First-principles data

When magnesium metasilicate [C2/m] is calculated with GGA-PBEsol, the lattice constant a is 10.69 Å, the lattice constant b is 2.801 Å, the lattice constant c is 6.327 Å, the density is 3.639 g/cm³, the mean distance to the nearest neighbour is 1.778 Å and the β of the conventional cell is 104.7 °. As measured, MgSiO3 (enstatite, Pbca) has a density of 3190 kg/m³. When potassium cadmium phosphide (KCd₄P₃) [R3̄m] is calculated with GGA-PBEsol, the lattice constant a is 4.328 Å, the lattice constant c is 35.11 Å, the density is 5.087 g/cm³, the mean distance to the nearest neighbour is 2.673 Å, the shortest distance from Cd to its first shell of neighbours is 2.551 Å and the longest distance from Cd to its first shell of neighbours is 2.730 Å. In experiments on KCd4P3 (R-3m), a = 4.353, c = 35.381 Å (200 K, diffraction). When Ru2Cl3Br3 [Amm2] (+0.8% biaxial strain in the (001) plane) is calculated with rVV10, the lattice constant a is 5.859 Å, the lattice constant b is 10.89 Å, the lattice constant c is 6.226 Å, the density is 4.581 g/cm³, the mean distance to the nearest neighbour is 2.454 Å and the shortest distance from Ru to its first shell of neighbours is 2.412 Å. We ran PBE+U on Li₂FeSi₂O₆ [C2/c] and found that its lattice constant a is 5.913 Å, its lattice constant b is 9.762 Å, its lattice constant c is 9.274 Å and its β of the conventional cell is 90.70 °. We ran GGA-PBEsol on Zr₃Sn intermetallic [Fm3̄m] (uniaxially strained by +3% along [111]) and found that its lattice constant a is 7.024 Å, its density is 7.528 g/cm³, its mean distance to the nearest neighbour is 3.011 Å, its shortest distance from Sn to its first shell of neighbours is 3.025 Å, its longest distance from Sn to its first shell of neighbours is 3.090 Å and its mean transverse strain is -0.819 %. We ran GGA-PBE on magnesium metagermanate [I4/mcm] (2.5 GPa) and found that its lattice constant a is 5.156 Å, its lattice constant c is 7.365 Å, its density is 4.917 g/cm³, its mean distance to the nearest neighbour is 1.946 Å, its shortest distance from Mg to its first shell of neighbours is 2.225 Å and its longest distance from Mg to its first shell of neighbours is 2.225 Å. When MgGeO3 (ilmenite, R-3) at ambient pressure is measured, the density is 4.97 g/cm³. When GaAlNSb [R3m] is calculated with r²SCAN+rVV10, the lattice constant a is 3.136 Å, the lattice constant c is 26.08 Å, the density is 5.214 g/cm³ and the mean distance to the nearest neighbour is 2.103 Å. When titanium platinum nickel germanide (Ti₄Pt₃NiGe₄) [R3m] (-1.5% (0001) biaxial strain) is calculated with r²SCAN, the lattice constant a is 4.091 Å, the lattice constant c is 41.20 Å, the density is 9.390 g/cm³, the mean distance to the nearest neighbour is 2.495 Å, the shortest distance from Ni to its first shell of neighbours is 2.411 Å and the longest distance from Ni to its first shell of neighbours is 2.487 Å.